{"compound": "tetragonal AlInP2", "space_group": "P-4m2", "method": "GFN1-xTB (tight binding)", "atomic volume [Å^3/atom]": 23.8}
{"compound": "orthorhombic C3Nb2Ti", "space_group": "Immm", "method": "WC", "density of states within about 0.2 eV of the Fermi energy [states/eV per atom]": 0.329}
{"compound": "trigonal CMoSiW", "space_group": "P3m1", "method": "r²SCAN", "density of states within about 0.2 eV of the Fermi energy [states/eV per atom]": 0.315, "mean carrier speed at the Fermi energy [10⁵ m/s]": 4.576, "intraband plasma frequency ω_p (isotropic average) [eV]": 3.931, "intraband plasma frequency ω_p (E ∥ ab) [eV]": 3.388, "c-axis Drude plasma frequency [eV]": 4.839, "⟨ρλ⟩ (orientational average) [10⁻¹⁶ Ω m²]": 16.20}
{"compound": "rock-salt BrK", "space_group": "Fm-3m", "system": "P = 1.5 GPa", "method": "PET-OMAD-S (machine-learned potential)", "longitudinal acoustic velocity (polycrystalline average) [km/s]": 3.347, "transverse acoustic velocity v_T in polycrystalline form [km/s]": 1.718, "θ_D from the mean sound velocity [K]": 179.8, "expt.": "BrK (Fm-3m) at ambient pressure: longitudinal speed of sound 3.08 km/s (at 298 K), Debye temperature 177 K (calorimetric, low-temperature limit); BrK (NaCl structure, Fm-3m) at ambient pressure: transverse speed of sound 1.685 km/s (polycrystal, derived from elastic constants and density, VRH average)"}
{"compound": "fcc Ca", "system": "under biaxial strain of +1% in the (111) plane", "method": "PET-OMat-S (machine-learned potential)", "E_strained − E_unstrained [meV/atom]": 1.040, "half-trace of the in-plane stress tensor (compression negative) [GPa]": 0.385}
{"compound": "monoclinic InO7ScSi2", "space_group": "C2", "method": "GGA-PBEsol", "enthalpy of formation [eV/atom]": -2.81}
{"compound": "tetragonal AgAlSi", "space_group": "P4/nmm", "method": "PBE+D3(BJ)", "density of states within about 0.2 eV of the Fermi energy [states/eV per atom]": 0.279}
{"compound": "rhombohedral S2TlY", "space_group": "R-3m", "method": "PET-OMAD-S (machine-learned potential)", "Voigt–Reuss–Hill shear modulus [GPa]": 27.67, "polycrystalline Young's modulus (Hill) [GPa]": 70.09, "C11 [GPa]": 88.49, "C12 [GPa]": 26.64, "C13 [GPa]": 32.94, "C33 [GPa]": 88.64}